We ran DFT-LDA on nickel monoaluminide (NiAl) [C2/m, No. 12] ((010) in-plane biaxial strain of -2%) and found that its density of electronic states g(E) within roughly 0.2 eV on either side of the Fermi level is 0.494 states/eV per atom, its strain energy per atom is 8.152 meV per atom and its mean in-plane normal stress in the tension-positive convention is -5.651 GPa. We ran DFT (PBE) on TlInBi2F8 [Cm, No. 8] (-0.5% axial strain in the [100] direction) and found that its strain energy per atom is 0.142 meV per atom and its longitudinal stress in uniaxial tension (+) or compression (−) is -0.185 GPa. We ran r2SCAN meta-GGA on V2Te3 [P-31c, No. 163] and found that its density of electronic states g(E) within roughly 0.4 eV on either side of the Fermi level is 0.669 states/eV per atom, its spin polarization around the Fermi energy is 86.73 % and its maximum local spin moment is 2.162 Bohr magnetons. When Ta6CN2 [P312, No. 149] is calculated with DFT-LDA, the density of electronic states g(E) within roughly 0.2 eV on either side of the Fermi level is 0.290 states/eV per atom. When HfSnO4 [P21/c] is calculated with r2SCAN meta-GGA, the theoretical minimum direct band gap is 3.285 eV. We ran DFT (PBE) on GeSiO4 [Cmmm, No. 65] ((001) in-plane biaxial strain of +0.75%) and found that its longest O bond length in the first coordination shell is 1.973 Å and its out-of-plane strain normal to (001) is -0.416 %. When LiAgF2 [R-3m, No. 166] (-3% axial strain in the [1-100] direction) is calculated with r2SCAN meta-GGA, the hole eff. mass (directional harmonic avg.) is 1.089 m0, the strain energy per atom is 2.800 meV per atom and the longitudinal stress in uniaxial tension (+) or compression (−) is -2.553 GPa. When Mg2CdO3 [C2/m] (+0.75% biaxial strain in the (100) plane) is calculated with PET-OMAD-S (machine-learned potential), the average volume per atom is 10.8 Å^3/atom. When HfTa2C3 [Immm, No. 71] ((001) in-plane biaxial strain of -0.5%) is calculated with DFT-LDA, the cell length a is 3.135 Å, the lattice constant b is 4.440 Å, the c-axis length is 9.487 Å, the mass per unit volume is 14.50 g cm⁻³, the average nearest-neighbour interatomic distance is 2.212 Å and the minimum first-shell distance around Ta is 2.209 Å. We ran r2SCAN meta-GGA on Eu3CoO4 [Pm-3m, No. 221] and found that its density of electronic states g(E) within roughly 0.2 eV on either side of the Fermi level is 1.200 states/eV per atom, its spin polarization around the Fermi energy is 82.59 % and its maximum local spin moment is 6.470 Bohr magnetons. We ran MACE-MPA-0+D3(BJ) (machine-learned potential) on GaInO3 [R32, No. 155] (-1.5% axial strain in the [0001] direction) and found that its strain energy per atom is 1.543 meV per atom and its longitudinal stress in uniaxial tension (+) or compression (−) is -2.868 GPa. When TaNbC2 [R-3m] is calculated with PET-MAD-S 1.6 (machine-learned potential), the average volume per atom is 11.2 Å^3/atom. When Mo2SSe2Te [P3m1, No. 156] (P3m1 ordering, 27% unlike pairs) is calculated with PBE+D3(BJ), the average volume per atom is 20.0 Å^3/atom. When α-Zn3P2 [P42/nmc] (-2% biaxial strain in the (100) plane) is calculated with DFT (PBEsol), the average volume per atom is 17.4 Å^3/atom. As measured, unstrained Zn3P2 (P42/nmc) has a volume of 18.59 Å³/atom (diffraction). When Hg2SSe [R-3m, No. 166] is calculated with DFT-LDA, the mass per unit volume is 10.08 g cm⁻³, the average nearest-neighbour interatomic distance is 2.746 Å, the cell length a is 3.904 Å, the c-axis length is 19.18 Å and the average distance from the Hg site to its 6 nearest neighbors is 2.764 Å. When SiGe [P3m1] (at 4 GPa) is calculated with Tersoff (force field) (remark: without LO-TO splitting), the top zone-centre optical mode is 543 cm⁻¹. As measured, Si0.5Ge0.5 (diamond-type random alloy, Fd-3m) has a highest zone-centre phonon of 490 cm⁻¹ (film, 300 K, Raman scattering). We ran DFT (PBE) on In2TlScBr6 [Fm-3m] (at 8 GPa) and found that its theoretical minimum direct band gap is 1.368 eV. We ran DFT (PBEsol) on In6WO12 [R-3, No. 148] and found that its average electron effective mass is 0.24 m0. When Ge2HfSnO6 [I4/m, No. 87] is calculated with DFT (PBEsol), the theoretical Eg is 1.48 eV. We ran PET-OMAD-S (machine-learned potential) on MgZn3O4 [Amm2, No. 38] (+1% axial strain in the [100] direction) and found that its strain energy per atom is 0.464 meV per atom and its longitudinal stress in uniaxial tension (+) or compression (−) is 1.217 GPa. When 1T-TiSe2 [P-3m1] (+1% biaxial strain in the (0001) plane, other dimensions held) is calculated with vdW-DF-cx, the theoretical Eg is 0.00 eV. Experimentally, unstrained TiSe2 (1T, normal state (1x1x1), P-3m1) has a band gap of 0.07 eV (300 K, earlier equilibrium experiments). When MgMnSe2 [P-4m2, No. 115] is calculated with DFT-LDA, the theoretical Eg is 1.76 eV. When Ni2In3Al [Cmmm] is calculated with AM05, the theoretical Eg is 0.00 eV. We ran DFT (PBEsol) on LiOsO3 [R-3c] (-3% biaxial strain in the (0001) plane) and found that its theoretical Eg is 0.00 eV. When Mg4Se3Te [P3m1] is calculated with SevenNet-0 (machine-learned potential), the elastic constant C44 is 13.59 GPa, the VRH Poisson's ratio is 0.331, the longitudinal acoustic velocity (polycrystalline average) is 4.303 km s⁻¹, the speed of sound (shear waves, polycrystal) is 2.164 km s⁻¹ and the Debye temperature derived from elastic moduli is 236.0 K. When Sn7Si5 [P3m1] is calculated with PBE+D2, the density of electronic states g(E) within roughly 0.4 eV on either side of the Fermi level is 0.192 states/eV per atom. We ran mBJ on Al3InO6 [R3, No. 146] and found that its theoretical Eg is 5.29 eV. We ran DFT-LDA on SiGe7 [P-43m, No. 215] (remark: without LO-TO splitting) and found that its top zone-centre optical mode is 388 cm⁻¹. We ran PBE+D3(BJ) on Ga2SeS [P-6m2, No. 187] and found that its lowest Γ-point phonon frequency excluding acoustic modes (imaginary reported as negative) is 20.79 cm⁻¹. We ran DFT (PBEsol) on cubic zirconium oxide sulfide ((001) in-plane biaxial strain of +0.75%) and found that its average electron effective mass is 0.93 m0. We ran DFT (PBEsol) on L10 NiFe [P4/mmm] and found that its average volume per atom is 10.8 Å^3/atom. In experiments on NiFe (P4/mmm), the volume is 11.49 Å³/atom (diffraction). When SnMgO2 [P4mm, No. 99] (under an applied pressure of 8 GPa) is calculated with PBEsol+D3 (remark: doubtful: it relaxed to a cell whose proportions differ from the given one's by over 8%), the average volume per atom is 13.9 Å^3/atom.